DFT results

## Al5PAs3Sb in R3m
HISS+SOC results
computed minimum direct energy gap: 1.617 eV

## ScAl2N3 in Immm, #71
HSE06 results
computed minimum direct energy gap: 3.494 eV

## orthorhombic LaYO3 in Pnma, #62
evGW0@r2SCAN results
computed minimum direct energy gap: 8.098 eV

## ordered HfS0.6SeTe0.4 in P3m1, #156, +3% (0001) biaxial strain
HISS results
computed minimum direct energy gap: 1.161 eV

## Ba4PbO5 in I4, #79, +3% (001) biaxial strain
r2SCAN results
computed minimum direct energy gap: 3.012 eV

## SbNO in Cc, #9, +0.5% (001) biaxial strain
MS2 results
computed minimum direct energy gap: 2.075 eV

## Ag2CdI4 in I-42m
OFR2 results
computed minimum direct energy gap: 1.892 eV

## Ag2AsOF5 in Imm2, #44
GW (G0W0@r2SCAN) results
computed minimum direct energy gap: 4.813 eV

## ordered Hg0.2Zn0.8Se0.4Te0.6 in R3m, #160
RS-DDH+SOC results
computed minimum direct energy gap: 0.732 eV

## ordered Ba0.5Sr0.5Te in P4/mmm, #123, 2 GPa
HSE06 results
computed minimum direct energy gap: 2.266 eV

## Bi2OS2 in Ibam, #72, strained +4.5% in shear between [100] and [001]
rev-vdW-DF2 results
computed minimum direct energy gap: 1.526 eV
lab value: unstrained Bi2OS2 (tetragonal layered, CeOBiS2 type, P4/nmm): band gap = 0.99 eV (powder, diffuse reflectance)

## chalcopyrite AgInS2 in I-42d, #122, uniaxial ε_[100] = +2%, ε_⊥ = 0
mTASK results
computed minimum direct energy gap: 1.756 eV
lab value: unstrained AgInS2 (chalcopyrite, I-42d): band gap = 1.87 eV (direct)

## NbPtGa in F-43m, #216
GW (G0W0@r2SCAN) results
computed minimum direct energy gap: 1.044 eV

## OsRuFe2P8 in C2/m, #12, uniaxially strained by +2% along [001]
PBEsol results
computed minimum direct energy gap: 0.420 eV

## MgZnS2 in P3m1, +3% uniaxial strain along [1-100], other dimensions held
PBEsol+U results
computed minimum direct energy gap: 2.458 eV

## alpha-Si3N4 in P31c, #159
r2SCAN+D3(BJ)-ATM results
computed minimum direct energy gap: 5.400 eV
lab value: optical gap = 5.6 eV (powder, diffuse reflectance edge)

## Li2CdI4 in P-42m, #111
B1WC results
computed minimum direct energy gap: 3.568 eV

## Mg3BN3 in P4/mmm, #123, +1.5% (001) biaxial strain
HSE06 results
computed minimum direct energy gap: 1.446 eV
energy difference ΔE with respect to the unstrained lattice: 4.126 meV/atom
mean in-plane stress (negative in compression): 4.012 GPa

## BaBi2O4 in C2/m, +2.4% biaxial strain in the (100) plane, other dimensions held
r2SCAN+D3(BJ)-ATM results
computed minimum direct energy gap: 3.143 eV

## hexagonal BaBr2, uniaxially strained by +3% along [1-100]
HSE06 results
computed minimum direct energy gap: 4.916 eV

## KSnFI2 in P21/m, #11
evGW@r2SCAN results
computed minimum direct energy gap: 4.505 eV

## NaLiGeF6 in P312, #149
B3LYP+SOC results
computed minimum direct energy gap: 9.136 eV

## ordered Mg0.5Cd0.25Zn0.25O in Cm, #8, +0.5% (001) biaxial strain
PBEsol+U results
computed minimum direct energy gap: 1.519 eV

## RbTaSCl4 in C2
DD-r2SCANH results
computed minimum direct energy gap: 4.920 eV